DFT results

[rev-vdW-DF2] carbon (C) (R-3m), uniaxially strained by +1% along [1-100]: computed electronic band gap = 0.00 eV; vs measured: unstrained C (phase not stated): band gap 5.2 eV
[MACE-MPA-0 (machine-learned potential)] GaTlY2O6 (R3): lowest optical phonon frequency at Γ (imaginary shown as negative) = 91.79 cm^-1
[MS2] InMn3C (Pm-3m), in the Ti3InC lattice: DOS within ~0.2 eV of EF = 0.519 states/eV per atom, spin polarization P close to the Fermi level = -40.25 %, largest local spin magnetic moment μ_spin = 3.370 μB
[DFT-PBE] Li5TiP3 (C2/c): unit-cell edge length a = 13.05 Å, b = 5.875 Å, cell length c = 8.226 Å, calculated density = 1.947 g/cm^3, mean NN distance = 2.446 Å, lattice angle β of the conventional cell = 108.4 deg
[DFT-PBEsol] Sn3Zr5 (P63/mcm): K0 = 114 GPa
[DFT-PBE] InGaSbAs (Pmm2): calculated density = 5.302 g/cm^3, mean NN distance = 2.627 Å, unit-cell edge length a = 4.361 Å, b = 4.396 Å, cell length c = 6.228 Å, mean bond length between the Sb site and its 4 nearest neighbours = 2.750 Å
[DFT-PBEsol] AgMn3N (P-4m2): DOS within ~0.4 eV of EF = 0.836 states/eV per atom, largest local spin magnetic moment μ_spin = 2.892 μB; vs measured: AgMn3N (Pm-3m): ordered moment 3.1 μB (powder, for Mn, 4.2 K, neutron diffraction)
[DFT-PBEsol] YScInN3 (P3m1): C13 = 97.63 GPa, C33 = 342.9 GPa, C44 = 88.53 GPa, Poisson's ratio (Hill) = 0.260, polycrystalline longitudinal sound velocity = 7.160 km/s, aggregate shear-wave velocity VS = 4.077 km/s
[DFT-PBE] Na3CaYSe4 (P-43m): hole effective mass (harmonic mean over directions) = 1.166 m0
[DFT-r2SCAN] Al2B3N3P2 (Cm), pressurized to 15 GPa: mean atomic volume = 9.4 Å³ per atom
[vdW-DF-cx] RuTiPb2O6 (Pmm2), +1.6% biaxial strain parallel to (001) (remark: doubtful: the k-mesh, or the interpolation on it, may be too coarse): DOS within ~0.2 eV of EF = 0.389 states/eV per atom, spin polarization P close to the Fermi level = 9.59 %
[PW91] PtRh2Al3 (Cmmm): computed electronic band gap = 0.00 eV